Compound & Symmetry & System & Theory & Remark & Result & experimental value \\
\hline
CdI2-type Te$_{2}$Zr & - & +1.6% uniaxial strain along [1-100], other dimensions held & MN15-L & - & density of states within about 0.2 eV of the Fermi level 0.237 states/eV per atom; mean Fermi velocity 3.840 10⁵ m/s & - \\
ScInAl2N4 & P3m1 & -2% uniaxial strain along [0001] & PBE0 & - & computed smallest direct gap 3.703 eV & - \\
CuYS2 & P-4m2 & - & PET-OMat-S (machine-learned potential) & without LO-TO splitting & top optical phonon 307 cm⁻¹ & - \\
Ga$_{2}$In$_{6}$N & Fm$\bar{3}$m & - & GGA-PBEsol & doubtful & density of states within about 0.2 eV of the Fermi level 0.302 states/eV per atom & - \\
AsCsCu & C2/m & - & r²SCAN & - & energy of formation -0.39 eV per atom & - \\
AgO$_{5}$Te$_{2}$ & C2/c & +1.6% biaxial strain in the (001) plane, other dimensions held & EV93 & - & computed band gap 0.00 eV & - \\
IrPtPd4Au2 & I4/mmm & - & PET-OMat-S (machine-learned potential) & - & bulk modulus 177 GPa & - \\
C$_{6}$H$_{4}$N$_{2}$O$_{4}$ & P2$_{1}$/c & at 1.5 GPa & rVV10 & - & computed smallest direct gap 2.167 eV & - \\
β-As2Te3 & R-3m & +0.8% uniaxial strain along [0001] & MACE-MPA-0+D3(BJ) (machine-learned potential) & - & volume 26.9 Å³ per atom & unstrained As2Te3 (C2/m): volume = 28.45 Å³/atom (diffraction) \\
Ba$_{4}$Br$_{10}$Ge & I4/m & - & AM05 & - & energy of formation -2.16 eV per atom & - \\
Mo$_{4}$Se$_{8}$Te$_{2}$Ti & P3m1 & on the lattice of Hf4TiSe8Te2 & HSE & - & computed band gap 0.00 eV & - \\
In$_{2}$STe & Ima2 & - & LDA & - & computed band gap 0.00 eV & - \\
AgCo$_{4}$ & I4/m & +3% biaxial strain in the (001) plane, other dimensions held & GGA-PBEsol & - & mean distance to the nearest neighbour 2.463 Å; shortest distance from Ag to its first shell of neighbours 2.615 Å; longest distance from Ag to its first shell of neighbours 2.652 Å & - \\
Co$_{3}$Fe$_{2}$Pt & P$\bar{3}$m1 & - & PET-OMat-S (machine-learned potential) & - & energy of formation -0.05 eV per atom & - \\
Cd$_{4}$MgS$_{3}$Se$_{2}$ & R3m & - & HSE12 & - & volume 26.1 Å³ per atom & - \\
rock-salt LaS & Fm$\bar{3}$m & - & GGA-PBEsol & - & bulk modulus 90 GPa & bulk modulus = 89 GPa \\
RuAl2 & Fddd & +3.6% uniaxial strain along [010] & GGA-PBEsol & - & volume 14.0 Å³ per atom & - \\
ζ′-Au$_{5}$Sn & - & -1.5% biaxial strain in the (0001) plane & GGA-PBEsol & doubtful: the k-mesh, or the interpolation on it, may be too coarse & density of states within about 0.2 eV of the Fermi level 0.255 states/eV per atom; energy relative to the unstrained cell 5.454 meV/atom & - \\
ZrSb2O6F2 & P-3m1 & - & SevenNet-0+D3(BJ) (machine-learned potential) & - & volume 14.8 Å³ per atom & - \\
CdCl$_{6}$K$_{4}$ & R$\bar{3}$c & -1.5% biaxial strain in the (0001) plane & OFR2 & - & computed smallest direct gap 4.267 eV & - \\
Ga$_{2}$La & P6/mmm & -1% uniaxial strain along [1-100] & SG4 & - & volume 22.9 Å³ per atom & unstrained Ga2La (P6/mmm): volume = 23.79 Å³/atom (diffraction) \\
orthorhombic tridymite (O$_{2}$Si) & C222$_{1}$ & - & BKS (force field) & - & volume 14.8 Å³ per atom & volume = 15.08 Å³/atom (diffraction) \\
Br$_{2}$Fr$_{3}$H & P$\bar{3}$m1 & - & r²SCAN & - & mean electron mass 0.44 electron masses & - \\
Al$_{3}$AuGe$_{2}$In$_{3}$ & P$\bar{6}$2m & - & MACE-MPA-0 (machine-learned potential) & without LO-TO splitting & top optical phonon 207 cm⁻¹ & - \\
LaLi$_{2}$SSbTe$_{3}$ & Pm & - & AM05 & doubtful: it includes the strain energy of another functional's geometry & energy of formation -1.00 eV per atom & - \\
Fe$_{2}$GeSi & P2$_{1}$ & - & AM05 & - & density of states within about 0.2 eV of the Fermi level 0.931 states/eV per atom; spin polarisation near the Fermi level -40.18 %; largest spin moment on one atom 1.005 μB & - \\
Au$_{2}$FeGa & Fm$\bar{3}$m & - & PBEsol+DMFT & not the ground state & largest lasting moment of a d shell in the paramagnet 2.618 μB; largest instantaneous moment of a d shell 2.761 μB & - \\
S$_{8}$Ti$_{5}$Zr & Cmmm & -1.5% uniaxial strain along [001] & GGA-PBEsol & - & density of states within about 0.4 eV of the Fermi level 0.671 states/eV per atom; uniaxial stress, positive in tension -2.117 GPa & - \\
BaLi$_{2}$O$_{4}$Si & I$\bar{4}$2m & -1% biaxial strain in the (100) plane & PET-OMat-S (machine-learned potential) & - & energy relative to the unstrained cell 0.854 meV/atom; mean in-plane stress, positive in tension -1.158 GPa & - \\
HfN$_{8}$Si$_{5}$ & I$\bar{4}$ & +2% biaxial strain in the (001) plane & G0W0+BSE & - & refractive index at 589 nm with excitons 2.300 & - \\
Cu$_{4}$MnS$_{5}$ & I$\bar{4}$ & +2% biaxial strain in the (001) plane & PBEsol+DMFT & - & largest lasting moment of a d shell in the paramagnet 1.502 μB; largest instantaneous moment of a d shell 2.445 μB; mass enhancement of the quasiparticles 2.669 & - \\
Co$_{2}$NiTi & P4/mmm & at 5 GPa & AM05 & - & volume 10.9 Å³ per atom & - \\